DFT results

DFT-LDA gives VMnAs (#189) a crystallographic density Dx of 8.13 g/cm^3 and a density of states at the Fermi level of 0.92 per eV per atom.

r2SCAN meta-GGA gives LaAu₃ (#63) a magnetization M of 0.0 μ_B/atom.

DFT (PBE) gives Co2FeSi (Fm-3m) (transition: Curie) an energy cost of spin disorder of 119 meV per spin, a retention of local moment size upon spin disordering of 74 % and a P(spin-disordered) − P(spin-ordered) of -2.0 GPa.

DFT (PBE) gives CaMg₂Al₂N₄ (#83) a compression modulus of 125 GPa.

DFT (PBE) predicts that YCr₃B₄S₁₂ (#155) has a crystallographic density Dx of 3.04 g/cm^3, a decomposition energy (negative if stable) of 168 meV per atom and an atomization energy per atom of 4.50 eV per atom.

RPBE against the same mixture gives KPbF3 (R3c) (compare: mixture) a RPBE formation energy with respect to the mixture of competing phases of -28 meV per atom.

HSE06 hybrid DFT gives TmAgTe₂ (#26) (remark: 4f levels left out) a theoretical smallest valence-to-conduction band separation at the same k-point of 2.21 eV.

DFT (PBE) predicts that Tl₂MnGeTe₄ (#121) has a theoretical band gap of 0.3 eV.

HSE06 hybrid DFT predicts that Ca3ZnSi5O14 (P321) has a theoretical smallest valence-to-conduction band separation at the same k-point of 6.13 eV and a crystallographic density Dx of 3.44 g/cm^3.

DFT (PBE) gives CaMoSiN₄ (#82) a volume of 15 Å^3/atom.

HSE06 hybrid DFT gives RbHgF₄ (#65) a ΔEf of -1.7 eV per atom.

DFT (PBE) gives Na₄H(OH)₃ (#6) a crystallographic density Dx of 1.54 g/cm^3 and an atomization energy per atom of 3.17 eV per atom.

DFT (PBE) gives Ba₂YBiO₆ (#148) a magnetization M of 0.0 μ_B/atom.

In experiments on TlAgV2O6 (C2/c), the volume is 15.63 Å³/atom (diffraction). r2SCAN meta-GGA predicts that TlAgV₂O₆ (#15) has a volume of 16 Å^3/atom.

DFT (PBE) gives Th₃Ni₃Bi₄ (#220) (no spin) a volume of 24 Å^3/atom.

r2SCAN+rVV10 predicts that NaY2InSe4 (P2/c) has a crystallographic density Dx of 4.88 g/cm^3 and an atomization energy per atom of 4.64 eV per atom.

DFT (PBEsol) predicts that Ti₃CrFe₄ (#229) has a crystallographic density Dx of 7.25 g/cm^3 and a density of states at the Fermi level of 1.34 per eV per atom.

r2SCAN+rVV10 gives TlI (F-43m) a magnetization M of 0.0 μ_B/atom.

r2SCAN+rVV10 gives Ba₂SrSnSe₄ (#166) a theoretical band gap of 1.7 eV.

r2SCAN meta-GGA gives Mg3NiCuSb3 (P3m1) a magnetization M of 0.0 μ_B/atom.

DFT (PBE) gives RbGdTe₂ (#166) a theoretical band gap of 0.9 eV.

DFT (PBE) predicts that SrTcO₄ (#88) has a magnetization M of 0.0 μ_B/atom.

HSE06 hybrid DFT predicts that Bi₄O₅Te (#1) has a theoretical band gap of 1.8 eV.

PBEsol+DMFT on the frontier bands at 600 K, paramagnetic gives Ba₂VO₄ (#139) (kelvin: 600) a theoretical electronic gap of the paramagnetic phase from dynamical mean-field theory applied to the frontier bands of 1.5 eV, a screened local moment along a single axis in paramagnetic frontier-band DMFT of 1 μB and an instantaneous on-site magnetic moment along a single axis from dynamical mean-field theory applied to the frontier bands of 0.99 μB.

HSE06 hybrid DFT predicts that Sr4CaO5 (C2/m) has a theoretical smallest valence-to-conduction band separation at the same k-point of 4.99 eV, a crystallographic density Dx of 4.75 g/cm^3 and a decomposition energy (negative if stable) of 18 meV per atom.

HSE06 hybrid DFT gives Hf3Ni3Sb2As2 (I213) a theoretical band gap of 0.9 eV.

r2SCAN meta-GGA gives Eu(OH)Br₂ (#59) a ΔEf of -1.8 eV per atom.

vdW-DF-cx gives LuOF (#129) a ΔEf of -3.8 eV per atom.

r2SCAN+rVV10 predicts that Tl₂Pt₃Se₄ (#69) has a magnetization M of 0.0 μ_B/atom.

HSE06 hybrid DFT gives La₃SbO₄(OH) (#160) a theoretical band gap of 1.3 eV.

r2SCAN meta-GGA gives FeNiGa₂ (#225) a volume of 12 Å^3/atom.

In experiments on Te2Br (phase not stated), the band gap is 0.6 eV (single crystal, electrical conductivity vs temperature). HSE06 hybrid DFT gives Te₂Br (#139) a theoretical band gap of 0.0 eV.